| Compound | Space group | Case | Functional | Remark | Result | expt. |
|---|---|---|---|---|---|---|
| HfTiC2 | R-3m | -2.25% biaxial strain in the (0001) plane, other dimensions held | DFT (r2SCAN) | doubtful | energy relative to the unstrained structure 23.97 meV per atom | - |
| gamma-Si3N4 | Fd-3m | +5.4% shear strain between [001] and [110] | HSE06@PBE | - | calculated minimum vertical band gap 3.948 eV | unstrained Si3N4 (c (cubic), Fd-3m): band gap = 4.8 eV |
| perovskite-type LaRh₃B | - | +0.75% uniaxial strain along [001] | MACE-MPA-0 (machine-learned potential) | without LO-TO splitting | highest Γ-point phonon frequency 419 cm-1 | - |
| rock salt VC | No. 225 | - | DFT (PBEsol) | without LO-TO splitting | highest Γ-point phonon frequency 571 cm-1 | - |
| AuO2 | Cmcm | - | r2SCAN+rVV10 | - | electronic density of states near the Fermi level (within about 0.2 eV) 0.754 states/eV per atom | - |
| CuPb₃O₄ | No. 42 | on the lattice of CuSn3O4 | rev-vdW-DF2 | doubtful | conduction-band effective mass 0.61 m₀ | - |
| GeSiO₄ | No. 65 | +1% uniaxial strain along [010] | DFT (LDA) | - | calculated Eg 2.80 eV | - |
| α-quartz-type CO₂ | - | - | DFT (PBE) | doubtful: it includes the strain energy of another functional's geometry | ΔEf -0.70 eV atom⁻¹ | - |
| PtTiSi | No. 216 | - | DFT (r2SCAN) | - | ΔEf -0.67 eV atom⁻¹ | - |
| SnSiGe | No. 8 | - | DFT (r2SCAN) | - | calculated Eg 0.33 eV | - |
| NbAs₂ | No. 12 | - | PET-OMat-S+D3(BJ) (machine-learned potential) | - | volume 17.8 Å^3/atom | volume = 18.01 Å³/atom (295 K, diffraction) |
| CoNiAl₂ | No. 6 | - | PET-OMat-S (machine-learned potential) | - | arithmetic mean of the Voigt and Reuss shear moduli 64.57 GPa; E_Hill 171.2 GPa; highest Gamma-point phonon wavenumber of the calculated cell 366.6 cm-1; total-energy difference E − E(ordered P2/m) 1.884 meV per atom; Poisson's ratio (Hill) 0.326; polycrystalline longitudinal sound velocity 6.442 km/s | - |
| wurtzite AlN | P63mc | +1.6% uniaxial strain along [0001], other dimensions held | revPBE | - | calculated minimum vertical band gap 3.956 eV | unstrained AlN (wurtzite, P63mc): band gap = 6.23 eV |
| InGaSb₂ | No. 156 | - | DFT (PBEsol) | - | a 4.453 angstrom; unit cell dimension c 7.349 angstrom; density ρ 5.632 g/cm³; ⟨dNN⟩ 2.697 angstrom; shortest In–X distance (X in the first shell) 2.776 angstrom; distance from indium to the furthest atom in its first coordination sphere 2.822 angstrom | - |
| Si₂GeO₆ | No. 21 | +1% uniaxial strain along [100] | PBE0@PBE | - | calculated Eg 7.33 eV | - |
| BaZrO₃ | No. 221 | on the lattice of BaTiO3 | DFT (PBE) | - | ⟨dNN⟩ 2.182 angstrom; mean distance d_avg of the 6 nearest atoms from the Zr site 2.015 angstrom | - |
| Ca₂SiCO₆ | No. 155 | - | DFT (PBE) | - | arithmetic mean of the Voigt and Reuss shear moduli 30.15 GPa; E_Hill 78.88 GPa; single-crystal elastic constant C11 140.9 GPa; single-crystal elastic constant C12 56.59 GPa; single-crystal elastic constant C13 44.17 GPa | - |
| V₄C₃Si | No. 194 | - | DFT (PBEsol) | - | electronic density of states near the Fermi level (within about 0.4 eV) 0.576 states/eV per atom; arithmetic mean of the Voigt and Reuss shear moduli 161.2 GPa; E_Hill 400.4 GPa; single-crystal elastic constant C11 452.1 GPa; single-crystal elastic constant C12 162.6 GPa; single-crystal elastic constant C13 167.4 GPa | - |
| delafossite AuAlO₂ | No. 166 | - | DFT (PBEsol) | - | calculated Eg 0.67 eV | - |
| α-Ti | - | +2.25% uniaxial strain along [0001], other dimensions held | DFT (PBEsol) | - | ⟨dNN⟩ 2.882 angstrom; shortest Ti–X distance (X in the first shell) 2.882 angstrom; distance from titanium to the furthest atom in its first coordination sphere 2.901 angstrom | - |
| LaGdO₂S | No. 156 | - | MACE-MPA-0 (machine-learned potential) | - | volume 18.6 Å^3/atom | - |
| half-Heusler ZrCoBi | - | -1.5% uniaxial strain along [001], other dimensions held | DFT (PBE) | - | energy relative to the unstrained structure 3.499 meV per atom; uniaxial stress (+ tensile, − compressive) -3.756 GPa | - |
| Hf2SiC | P4/mmm | - | DFT (PBE) | - | bulk modulus B0 155 GPa | - |
| BaSr₂Zr₃O₉ | No. 164 | - | DFT (PBE) | - | conduction-band effective mass 0.51 m₀ | - |
| ZrV₃N₄ | No. 65 | - | DFT (PBE) | not the ground state; doubtful | total magnetic moment per atom 0.16 Bohr magnetons per atom | - |
| TiZr₃O₈ | No. 38 | - | DFT (PBE) | - | ΔEf -3.25 eV atom⁻¹ | - |
| NaLiBa₂Bi₂ | No. 189 | - | PET-OMat-S (machine-learned potential) | without LO-TO splitting | highest Γ-point phonon frequency 249 cm-1 | - |
| Ag₂PbSiS₄ | No. 12 | - | DFT (PBE) | - | volume 22.2 Å^3/atom | - |
| Li₄TaBiV₂O₁₂ | No. 146 | +2.4% biaxial strain in the (0001) plane, other dimensions held | DFT (PBEsol) | - | ⟨dNN⟩ 1.882 angstrom; shortest Ta–X distance (X in the first shell) 1.877 angstrom; distance from tantalum to the furthest atom in its first coordination sphere 1.877 angstrom | - |
| FePt₄Ni₃ | No. 99 | - | PET-OMat-S (machine-learned potential) | - | minimum optical phonon frequency ω_min at the Γ point (imaginary modes negative) 85.49 cm-1 | - |
| Fe₂AsCl | - | two-dimensional crystal | DFT (PBE) | doubtful | WF 5.23 eV | - |
| PdSn | Pnma | +1% biaxial strain in the (010) plane | DFT (PBEsol) | - | distance from tin to the furthest atom in its first coordination sphere 2.807 angstrom; strain perpendicular to the (010) plane -1.584 % | - |